formula & symmetry & method & remark & calculated bandgap energy [eV] & experiment \\
\hline
CsCrF4 & P-62m & r2SCAN+U & - & 3.27 & - \\
sodium bismuthide & No. 194 & r2SCAN+rVV10 & - & 0.00 & Na3Bi (P63/mmc): band gap 0.36 eV (film, 1 layer, 5 K, scanning tunnelling spectroscopy) \\
Tl₂NaSbTe₄ & No. 121 & HSE & - & 0.38 & - \\
Th₄Ce₄La₃ & No. 139 & r²SCAN & - & 0.00 & - \\
MgZrN2 & I41/amd & r²SCAN & - & 1.00 & - \\
Th₃Ho₅S₆ & No. 166 & r²SCAN & 4f levels left out & 0.00 & - \\
Ca₃PCl₃ perovskite & - & evGW0 & - & 3.98 & - \\
Li2AgP & P63/mmc & r2SCAN+rVV10 & - & 0.00 & - \\
RbSbSiO₅ & No. 71 & r²SCAN & - & 2.21 & - \\
CrMnCs₂O₄ & No. 82 & r2SCAN+rVV10 & - & 1.56 & - \\
VCuO₂ & No. 194 & r²SCAN & - & 0.27 & - \\
Cd₄KP₃ & No. 38 & r²SCAN & - & 0.90 & - \\
Zn₄CsAs₃ & No. 123 & HSE & - & 0.55 & - \\
Pt₂Be₂ZnS₅ & No. 44 & HSEsol & - & 2.52 & - \\
RbNb2WRe3Te6 & Pm & HSE & - & 0.86 & - \\
SrSi2O2N2 & P21 & GGA-PBE & - & 4.16 & SrSi2O2N2 (P1): band gap 5.88 eV \\
KYW & No. 126 & HSE & - & 5.86 & KYW2O8 (C2/c): band gap 4.3 eV (single crystal) \\
La₂CSe & No. 166 & GGA-PBE & - & 0.00 & - \\
TmIrPt & Imma & GGA-PBE & 4f levels left out & 0.00 & - \\
Rb2CuI3 & Pnma & HSEsol & - & 3.54 & - \\
NaGaTe2 & C2/c & r²SCAN & - & 0.93 & - \\
lutetium borate & No. 11 & r2SCANh & - & 5.87 & - \\
AlSO₄F & No. 33 & HSE & - & 8.46 & - \\
Sc₂Sr₃O₅Cl₂ & No. 139 & DD-r2SCANH with spin-orbit coupling & - & 7.19 & - \\
Pt₂ErSi₂ & No. 129 & r²SCAN & 4f levels left out & 0.00 & - \\
BiK₂Cs & No. 225 & HSE06 with spin-orbit coupling & - & 0.57 & - \\
PbHfO3 & Pnma & r2SCAN+rVV10 & - & 2.41 & PbHfO3 (perovskite, Pbam): band gap 3.4 eV (optical measurement) \\
Be4TeSe3 & I-42m & HSEsol & - & 2.94 & - \\
Sn₂BaP₂ & No. 166 & r²SCAN & - & 0.11 & - \\
potassium fluorotitanate & No. 225 & HSE & - & 7.29 & - \\
KMg(CO₃)(HCO₃)·H₂O & No. 4 & PBE0 & - & 7.54 & - \\
Cu₂BaO₃ & No. 141 & r²SCAN & - & 0.88 & - \\